Computed values

rhombohedral Cs<sub>2</sub>LiScBr<sub>6</sub> (space group R-3m) was studied in r2SCAN with spin-orbit coupling, ΔSCF scaled to measurement, where its A-band excitation energy of Bi(III) equals 3.26 eV.
2H-PbI2 (space group P-3m1) was studied in r²SCAN, where its high-frequency dielectric constant ε<sub>∞</sub> (r2SCAN) equals 5.66. Experimentally, it has an electronic permittivity of 6.1 (2H, in the basal plane).
monoclinic K<sub>4</sub>FeCrO<sub>8</sub> (space group Cm) was studied in r2SCAN+U, where its enthalpy of formation equals -1.7 eV atom⁻¹.
Within r²SCAN, GdCu (space group Pm-3m) is found to have a ρ<sub>calc</sub> of 8.63 g cm⁻³, an energy relative to the most stable decomposition products of 13 meV/atom, a cohesive energy of 4.12 eV atom⁻¹ and a D(E<sub>F</sub>) of 0.51 per eV per atom.
Within HSE06+D3, monoclinic TlBiP<sub>2</sub>S<sub>6</sub> (space group P2<sub>1</sub>) is found to have a net magnetic moment μ of 0.0 μ_B/atom.
Within r²SCAN, tetragonal ScZr (space group P4/mmm) is found to have a V/N of 24 Å3/atom.
Within HSE06, PbTaF9 (space group C2/c) is found to have a calculated band gap E<sub>g</sub> of 2.8 eV.
Within r²SCAN, a (1 1 2) slab of tetragonal LaCu<sub>2</sub>Si<sub>2</sub> (space group I4/mmm) is found to have a WF of 4.0 eV.
TaCoAs (space group Pnma) was studied in r²SCAN, where its net magnetic moment μ equals 0.3 μ_B/atom.
Within r²SCAN, Na2MgCl4 (space group Pbam) is found to have a V/N of 22 Å3/atom.
Within r2SCAN+rVV10, a (0001) slab of hexagonal BN (boron nitride) (space group P6<sub>3</sub>/mmc) is found to have a valence band maximum below the vacuum level of 5.8 eV.
Within PBE, a (1 1 0) slab of CsCl-type Mg<sub>0.5</sub>Hg<sub>0.5</sub> is found to have a surface energy γ of 0.5 J m-2.
rhombohedral Zr<sub>2</sub>Ru<sub>3</sub>Sb<sub>2</sub> (space group R3m) (non-spin-polarized) was studied in r2SCAN+rVV10, where its ρ<sub>calc</sub> equals 9.50 g cm⁻³ and its cohesive energy equals 6.08 eV atom⁻¹.
Within r²SCAN, tetragonal LaNiSi (space group P4/nmm) is found to have a D(E<sub>F</sub>) of 0.66 per eV per atom.
A (1 1 0) slab of pyrite-type palladium diarsenide was studied in r²SCAN, where its WF equals 4.8 eV.
monoclinic CsAu(BrO<sub>3</sub>)<sub>4</sub> (space group C2) was studied in r²SCAN, where its V/N equals 18 Å3/atom.
ThOsSi (space group P4/nmm) was studied in r²SCAN, where its maximum local magnetic moment equals 0.06 μ_B, its saturation magnetic polarisation J<sub>s</sub> equals 0.04 T, its absolute spin polarisation at the Fermi level equals 77 % and its ferromagnetic stabilization energy relative to the lowest competing magnetic order equals 19 meV per magnetic atom.
Within r2SCAN+rVV10, a (2 1 1) slab of B2 VRu (space group Pm-3m) is found to have a surface energy γ of 3.0 J m-2.
tetragonal PbSiO<sub>4</sub> (space group I4<sub>1</sub>/amd) was studied in HSE06, where its calculated smallest direct band-gap energy E<sub>g</sub>,dir equals 2.04 eV.
BaLuSb (space group I4/mmm) was studied in r2SCAN+rVV10, where its ρ<sub>calc</sub> equals 7.01 g cm⁻³, its energy relative to the most stable decomposition products equals 51 meV/atom, its cohesive energy equals 4.16 eV atom⁻¹ and its D(E<sub>F</sub>) equals 0.64 per eV per atom.
Within r²SCAN, tetragonal LaCo<sub>2</sub>B<sub>2</sub> (space group I4/mmm) is found to have an enthalpy of formation of -0.4 eV atom⁻¹.
Within HSE06, orthorhombic TlHgCl<sub>3</sub> (space group Pnma) is found to have a calculated band gap E<sub>g</sub> of 3.5 eV. Measurements on TlHgCl3 (Pnma) find a band gap of 2.74 eV (single crystal, 292 K, optical absorption edge).
Within PBEsol, Al/AlP(2 ML)/Si(110) is found to have a log10 of the midgap density of states of 13.42 per eV and cm² and a work of separation (WoS) of 2.02 J m-2.
fourfold vacancy in ZrO2 at Δμ(O) = −4 eV was studied in VASP (PBEsol, Makov-Payne) (remark: Fermi level 2 eV below the conduction edge), where its ΔE<sub>form</sub> equals 0.398 eV.